DFT results

When TiCu2Al (Fm-3m) (+3% uniaxial strain along [110]) is calculated with GGA-PBEsol, the volume is 13.4 Å³ per atom. When unstrained TiCu2Al (Fm-3m) is measured, the volume is 13.66 Å³/atom (diffraction).
We ran r²SCAN on Ga4As3P (Cm) and found that its volume is 22.1 Å³ per atom.
We ran LAK on CuZr2Sb3 (P-4m2) and found that its volume is 23.1 Å³ per atom. In the lab, it shows a volume of 22.51 Å³/atom (diffraction).
We ran LDA on Sn2PbSi (tin lead silicide) (P-6m2) and found that its volume is 30.1 Å³ per atom.
When the Y-Cu-Zn compound YCu4Zn2 (I4/mmm) is calculated with PET-OMat-S (machine-learned potential), the volume is 14.8 Å³ per atom.
We ran AM05 on AlSb (aluminum antimonide) ((110) biaxial strain, ε = -0.75%) and found that its volume is 29.0 Å³ per atom. As measured, unstrained AlSb (F-43m) has a volume of 28.86 Å³/atom (diffraction).
We ran LDA on Cu2HgSnSSe3 (Cm) and found that its volume is 22.6 Å³ per atom.
When Pb2GaNbO6 (I4/m) is calculated with HSE06, the volume is 12.4 Å³ per atom.
When Hg5S3Te2 (R3m) is calculated with r²SCAN, the volume is 29.6 Å³ per atom.
When SiP (R-3m) (at 4.5 GPa) is calculated with optPBE-vdW, the volume is 19.2 Å³ per atom. In experiments on SiP (Cmc21) at ambient pressure, the volume is 20.64 Å³/atom (293 K, diffraction).
We ran r²SCAN on the Ga-Sc-Au compound GaSc2Au (Fm-3m) and found that its volume is 19.2 Å³ per atom.
When W3MoS2Se6 (P3m1) ((0001) biaxial strain, ε = +0.75%) is calculated with HSE06+D3(BJ), the volume is 18.6 Å³ per atom.
We ran r2SCAN+D3(BJ) on 2H-SnS2 (P-3m1) (under 1.5 GPa) and found that its volume is 21.9 Å³ per atom.
We ran vdW-DF on SrSnS2 (strontium tin sulfide) (Cm) and found that its volume is 28.6 Å³ per atom.
We ran HSE12s on KCuSe (potassium copper selenide) (Cmcm) and found that its volume is 28.6 Å³ per atom. Experiment gives KCuSe (P63/mmc) a volume of 24.06 Å³/atom (diffraction).
We ran HSE06 on Cs4Mg2Cd2AsP3 (Fmm2) and found that its volume is 30.5 Å³ per atom.